{"compound": "VPtNi", "space_group": "Imm2", "method": "DFT-PBE", "density of states within about 0.4 eV of the Fermi level [states/eV per atom]": 0.859, "shear modulus (Hill average) [GPa]": 100.9, "Young's modulus (Hill average) [GPa]": 264.3}
{"compound": "AlBN2", "system": "(11-20) film, about 7 Å thick ({110} on the underlying cubic axes), with Sc for the outermost Al", "method": "HSE03", "ionization potential [eV]": 3.53}
{"compound": "L10 NiZn", "system": "(110) face, 9.4 Å film", "method": "WC", "remark": "doubtful: it includes the strain energy of another functional's geometry", "surface energy [J/m²]": 1.91}
{"compound": "CuPt-type In₀.₅Al₀.₅P", "system": "(11-20) face, 16.2 Å film", "method": "DFT-PBE", "surface energy [J/m²]": 0.67}
{"compound": "CsCuCl₂Br", "space_group": "Cmcm, #63", "method": "DFT-PBEsol", "lowest optical phonon at the zone centre (negative if imaginary) [cm⁻¹]": -56.15}
{"compound": "ordered Hf₀.₅Zr₀.₅O₂", "space_group": "Pc, #7", "method": "SevenNet-0 (machine-learned potential)", "volume [Å³ per atom]": 11.5}
{"compound": "HfVS₄", "space_group": "P2/m, #10", "method": "optB88-vdW", "remark": "doubtful: it includes the strain energy of another functional's geometry", "formation energy [eV per atom]": -1.35}
{"compound": "LaPtNiSi₂", "space_group": "I4mm, #107", "system": "(100) face, 8.3 Å film", "method": "DFT-PBEsol", "density of states within about 0.2 eV of the Fermi level [states/eV per atom]": 0.569}
{"compound": "Au₂In₃Sn", "space_group": "R-3m, #166", "system": "(10-11) face, 12.0 Å film", "method": "DFT (r2SCAN)", "density of states within about 0.2 eV of the Fermi level [states/eV per atom]": 0.363}
{"compound": "Au", "method": "DFT-PBE", "volume [Å³ per atom]": 18.2, "measured": "volume = 16.88 Å³/atom (293 K, diffraction)"}
{"compound": "VOCl", "space_group": "Pmmn", "system": "sheet, 1 layer", "method": "DFT (r2SCAN)", "ionization potential [eV]": 5.59}
{"compound": "IrCoGeSi", "space_group": "P2₁, #4", "method": "DFT-PBEsol", "volume [Å³ per atom]": 12.7}
{"compound": "TlGaSeTe", "system": "ultrathin sheet", "method": "DFT-PBE", "density of states within about 0.4 eV of the Fermi level [states/eV per atom]": 0.115}
{"compound": "ordered Mg₀.₈₇₅Zn₀.₁₂₅S", "space_group": "Cmmm, #65", "system": "neutral V_Mg center (site 2 of 4), 32-atom cell", "method": "DFT (r2SCAN)", "remark": "doubtful: the moment doesn't fit the electron count, so bands are partly filled on this k-mesh", "net spin moment of the cell [μB]": 1.584, "largest spin moment on one atom [μB]": 0.147}
{"compound": "HInO2", "space_group": "Pmn21", "system": "(100) surface, 6.5 Å film", "method": "revPBE+D3(BJ)", "electron affinity [eV]": 4.59}
{"compound": "Ge₃C", "space_group": "P3m1, #156", "system": "(11-20) face, 7.1 Å film", "method": "DFT (LDA)", "remark": "doubtful", "density of states within about 0.2 eV of the Fermi level [states/eV per atom]": 0.106}